compound, symmetry, system, experimental value, method, remark, result
Au2InLu, "Fm-3m, cubic", ε_biax = +1.5% in the (001) plane, -, r2SCAN meta-GGA, -, computed band gap Eg 0.00 eV
4H-elemental silicon, -, ε_biax = +1% in the (11-20) plane, "unstrained Si (Fd-3m): volume 20.02 Å³/atom (298 K, diffraction)", CHGNet 0.3.0 (machine-learned potential), -, volume 20.6 Å³/atom
copper monoxide, "P42/mmc, tetragonal", under uniaxial strain of -1.5% in the [001] direction, -, PET-OMAD-S (machine-learned potential), -, E(ε) − E(0) 1.484 meV per atom; stress along the uniaxial loading direction (positive for tension) -2.949 GPa
CoSi8W3, "Immm, orthorhombic", -, -, PET-OMat-S (machine-learned potential), without LO-TO splitting, highest phonon wavenumber at q = 0 (without LO–TO splitting) 429 cm^-1
Sn2Sb2Te5, P-1, P-1 order with 50% unlike pairs, -, PET-MAD-S 1.6 (machine-learned potential), -, S-wave velocity of the polycrystalline material 1.748 km/s; θD from elastic constants 176.9 K
KO6Pb2Sc, "Amm2, orthorhombic", 8 GPa, -, DFT (PBEsol), -, volume 14.2 Å³/atom
Ba2FeNbO6, Fm-3m, -, -, HSE06 hybrid DFT, -, highest spin moment of any atom 4.226 Bohr magnetons
MoSe3TeW, -, "2D slab, uniaxially strained in-plane by -0.75%, normal to a shortest lattice vector", -, r2SCAN meta-GGA, -, hole eff. mass (directional harmonic avg.) 0.551 mₑ